Computed values

DFT (PBEsol) gives BaNa₂S₂ [I4/mmm] a volume per atom of 24.0 Å3/atom.
HSE03+SOC gives ZnCuAgSiSe₄ [I4̄] a volume per atom of 23.0 Å3/atom.
DFT (PBEsol) gives hexagonal Li₃P (remark: doubtful) a volume per atom of 14.3 Å3/atom. Measurements on it find a volume of 14.63 Å³/atom (167 K, diffraction).
OFR2 predicts that AlLu₃O [Pm3̄m] has a volume per atom of 18.8 Å3/atom.
HSE06 hybrid DFT predicts that Ga₂AlLa₃Ca₃Si₃ [C2] has a volume per atom of 26.3 Å3/atom.
AM05 gives InGa2Sb3 [Imm2] a volume per atom of 30.7 Å3/atom.
DFT (PBEsol) gives Hg₂AgBSe₄ [I4̄] (+1.6% (001) biaxial strain) a volume per atom of 23.7 Å3/atom.
DFT (PBEsol) gives MnFe₃B₂ [Fmm2] a volume per atom of 8.6 Å3/atom.